Benchmark for (NH4)2S2O8 (P21/c)

### Density
| source | value | notes |
|---|---|---|
| expt. | 1.98 g/cm³ | - |
| r²SCAN+rVV10 | 2.1 g/cm³ | calculated |

### Volume
| source | value | notes |
|---|---|---|
| expt. | 9.41 Å³/atom | 153 K, diffraction |
| r²SCAN+rVV10 | 9.01 Å³/atom | calculated |

### Formation energy
| source | value | notes |
|---|---|---|
| expt. | -1648 kJ/mol, or -0.854 eV/atom | formation enthalpy, monoclinic, 298 K |
| expt. | -1659 kJ/mol, or -0.8597 eV/atom | formation enthalpy |
| r²SCAN+rVV10 | -0.928 eV/atom | calculated |